Computed values

SnMoS4 [P3m1], at 4 GPa by rev-vdW-DF2 -> density of states within about 0.2 eV of the Fermi level 0.203 states/eV per atom
Ga2AsBi [P-4m2] by DFT-PBEsol -> density of states within about 0.2 eV of the Fermi level 0.413 states/eV per atom, mean Fermi velocity 10.10 10⁵ m/s
TaTiC2 [P63mc], at 5 GPa by DFT-r2SCAN -> density of states within about 0.2 eV of the Fermi level 0.464 states/eV per atom
Mn6MgInC2 [Fm-3m], spins alternating (111) planes by DFT-PBEsol -> density of states within about 0.2 eV of the Fermi level 0.971 states/eV per atom, spin polarisation near the Fermi level 0.95 %, largest spin moment on one atom 1.814 μB, energy relative to the ferromagnetic start 17.50 meV per Mn atom
NbAg intermetallic [P4/mmm], (001) plane strained biaxially by +3%, remaining dimensions unchanged by DFT-PBE -> density of states within about 0.2 eV of the Fermi level 1.054 states/eV per atom, mean Fermi velocity 4.987 10⁵ m/s
CaTl3 [Pm-3m] by DFT-PBE -> density of states within about 0.2 eV of the Fermi level 0.609 states/eV per atom, Drude plasma energy (mean over directions) 7.088 eV, resistivity times mean free path, ρλ (mean over directions) 10.05 10⁻¹⁶ Ω m²
VNb3N4 [R-3m] by DFT-PBEsol -> density of states within about 0.2 eV of the Fermi level 0.583 states/eV per atom
ScP (scandium phosphide) [Fm-3m], 16 GPa by DFT-PBE -> density of states within about 0.2 eV of the Fermi level 0.131 states/eV per atom
NbWS2Se2 [P3m1], (0001) in-plane biaxial strain of -1.6% by DFT (LDA) -> density of states within about 0.2 eV of the Fermi level 0.463 states/eV per atom
L10 FeNi, uniaxially strained by -1% along [110] by DFT (LDA) -> density of states within about 0.2 eV of the Fermi level 0.792 states/eV per atom, mean Fermi velocity 3.647 10⁵ m/s, spin polarisation near the Fermi level -4.49 %, largest spin moment on one atom 2.294 μB, energy relative to the unstrained cell 0.525 meV/atom, uniaxial stress, positive in tension -1.556 GPa; vs measured: unstrained FeNi (alloy, Fm-3m): ordered moment = 2.6 μB (for Fe, neutron diffuse scattering)
epsilon-Au3In by DFT-PBE -> density of states within about 0.2 eV of the Fermi level 0.311 states/eV per atom
TiNiGe2Si2 [F222] by PW91 -> density of states within about 0.2 eV of the Fermi level 0.609 states/eV per atom